Computed values

With DFT-HSE06, we obtain for Li2MnN2 (P-3m1) (uniaxial ε_[1-100] = +1.5%, ε_⊥ = 0) a magnetic moment per atom of 0.6 μ_B/atom. With DFT (LDA), we obtain for hexagonal Ag2O (P-3m1) (ε_biax = +4.5% in the (0001) plane, all other strains zero) a lowest zone-centre optic mode frequency (negative when imaginary) of 116.4 cm^-1. With PET-MAD-S 1.6 (machine-learned potential), we obtain for La4LuSc3O12 (P-1) (-1% [001] uniaxial strain) an energy difference ΔE with respect to the unstrained lattice of 0.851 meV/atom and a uniaxial tensile stress (negative in compression) of -1.983 GPa. Calculations on zinc blende GaP (F-43m) with AM05 yield an isotropic Poisson ratio (VRH) of 0.235, an estimated Vickers hardness (empirical correlation) of 7.992 GPa, an isotropic aggregate V_P of 6.082 km s⁻¹, a S-wave velocity of the polycrystalline material of 3.581 km s⁻¹ and a θ_D^el of 433.4 K. When it is measured, the Poisson's ratio is 0.244 (isotropic average of measured elastic constants), the Knoop hardness is 964 kgf/mm², or 9.45 GPa (zincblende), the longitudinal speed of sound is 6.3 km/s, the transverse speed of sound is 3.75 km/s and the Debye temperature is 446 K (300 K). Calculations on ordered In0.25Ga0.25Al0.5As0.75Sb0.25 (P2_1) (at a pressure of 6 GPa) with DFT-PBEsol yield a lattice parameter a of 5.735 Å, a lattice parameter b of 5.724 Å, a length of lattice vector c of 11.46 Å, a ρ_calc of 5.164 g/cm³, a mean nearest-neighbour distance of 2.438 Å and a distance from aluminum to the closest atom in its first coordination shell of 2.390 Å. Calculations on ordered PtS0.75Se0.75Te0.5 (Pm) (+3% [100] uniaxial strain) with PBE+D3(BJ) yield a lattice parameter a of 5.012 Å, a lattice parameter b of 3.749 Å, a length of lattice vector c of 13.01 Å, a ρ_calc of 9.299 g/cm³, a mean nearest-neighbour distance of 2.488 Å and a distance from tellurium to the closest atom in its first coordination shell of 2.637 Å. Calculations on a sheet of MoSe2 (uniaxial strain ε_xx = +0.5%, x ∥ shortest lattice vector) with GFN1-xTB (tight binding) (remark: without LO-TO splitting) yield a highest optical phonon frequency at Γ of 302 cm^-1. Calculations on PbVCSn (P3m1) with rev-vdW-DF2 yield a calculated band gap E_g of 0.0 eV. With EAM (force field), we obtain for CoAgAl2 (P3m1) (remark: doubtful: it relaxed to a cell whose proportions differ from the given one's by over 8%) a Hill-averaged shear modulus G_H of 36.76 GPa, a VRH Young's modulus of 98.62 GPa, a c11 of 176.7 GPa, a c12 of 93.41 GPa, a c13 of 68.18 GPa and a c33 of 136.2 GPa. With PET-OMat-S (machine-learned potential), we obtain for Zr2Al (I4/mcm) (+0.8% isotropic strain within the (001) plane) an energy difference ΔE with respect to the unstrained lattice of 0.957 meV/atom and a mean in-plane stress (negative in compression) of 0.909 GPa. Calculations on ordered GeS0.25Se0.5Te0.25 (Pm) with PW91 (remark: doubtful) yield an electron effective mass of 0.23 mₑ. Calculations on TiCoNi2Al2 (Amm2) (+1.6% [010] uniaxial strain) with DFT-PBEsol yield a mean density of states in a window of roughly ±0.2 eV centred on E_F of 0.685 states/eV per atom, an energy difference ΔE with respect to the unstrained lattice of 1.950 meV/atom and a uniaxial tensile stress (negative in compression) of 3.147 GPa. Calculations on Ga2Te3 (R-3m) with PBE+D3(BJ) yield a cell volume per atom of 26 A^3/atom. Calculations on SnSiO4 (Cmmm) (+1.5% biaxial strain in the (010) plane, other dimensions held) with DFT-PBE yield a reciprocal of the direction-averaged inverse hole effective mass of 1.428 mₑ. Calculations on LaYLu2O6 (R32) with DFT-PBEsol yield an E_form of -3.6 eV/atom. Calculations on MgCd4ZnTe6 (Cm) with HSE06@PBE yield a calculated direct band gap of 1.644 eV. With DFT (LDA), we obtain for PbSnF2Cl2 (P4mm) an E_form of -1.9 eV/atom. With PET-OMat-S (machine-learned potential), we obtain for Sc5N3P2 (R-3m) a Hill-averaged shear modulus G_H of 88.60 GPa, a VRH Young's modulus of 221.3 GPa, a c11 of 239.0 GPa, a c12 of 97.42 GPa, a c13 of 92.78 GPa and a c33 of 279.0 GPa. With r²SCAN+rVV10, we obtain for YPb2TaO6 (Amm2) a reciprocal of the direction-averaged inverse hole effective mass of 0.682 mₑ. With DFT (LDA), we obtain for Pt2Mo-type VNi2 (Immm) (-1% [100] uniaxial strain) a cell volume per atom of 11 A^3/atom. Measurements on unstrained VNi2 (Immm) find a volume of 11.57 Å³/atom (diffraction). With HSE06@PBE, we obtain for a sheet of MoSSe a calculated band gap E_g of 2.3 eV. With WC, we obtain for a sheet of HfReS2Se2 (at the lattice parameters of MoReS2Se2) a mean density of states in a window of roughly ±0.2 eV centred on E_F of 0.500 states/eV per atom. With DFT-PBE, we obtain for VZn3 (Pm-3m) a lattice parameter a of 3.824 Å, a ρ_calc of 7.336 g/cm³, a mean nearest-neighbour distance of 2.704 Å, a distance from vanadium to the closest atom in its first coordination shell of 2.704 Å and a longest center-to-vertex distance in the V coordination polyhedron of 2.704 Å. Measurements on it find a = 3.848 Å (diffraction). With DFT-PBE, we obtain for skutterudite LaFe4As12 an E_form of -0.4 eV/atom. Calculations on HfWTi2Si4 (Pm) with DFT-PBE yield an E_form of -0.6 eV/atom. Calculations on LuInAl2As4 (P4/mmm) with DFT-r2SCAN yield an E_form of -0.5 eV/atom. Calculations on ordered Mg0.25Zn0.75Se0.5Te0.5 (Pm) with DFT-PBEsol yield an electron effective mass of 0.10 mₑ. Calculations on SrMg2N2 (P4mm) with DFT (LDA) (remark: doubtful) yield a reciprocal of the direction-averaged inverse hole effective mass of 1.154 mₑ. With DFT-PBEsol, we obtain for rock-salt SnSe (Fm-3m) (on the lattice of PbSe) a mean nearest-neighbour distance of 3.051 Å and a mean distance d_avg of the 6 nearest atoms from the Sn site of 3.051 Å. With DFT-PBEsol, we obtain for sinoite (Si2N2O) (at a pressure of 16 GPa) a longest center-to-vertex distance in the O coordination polyhedron of 1.620 Å and a relative volume change of -14.39 %. With HSEsol, we obtain for B2AsSb (R3m) (+1% uniaxial strain along [0001]) a calculated band gap E_g of 1.2 eV. Calculations on Ta3SbO10 (Amm2) with DFT-r2SCAN yield an electron effective mass of 1.11 mₑ.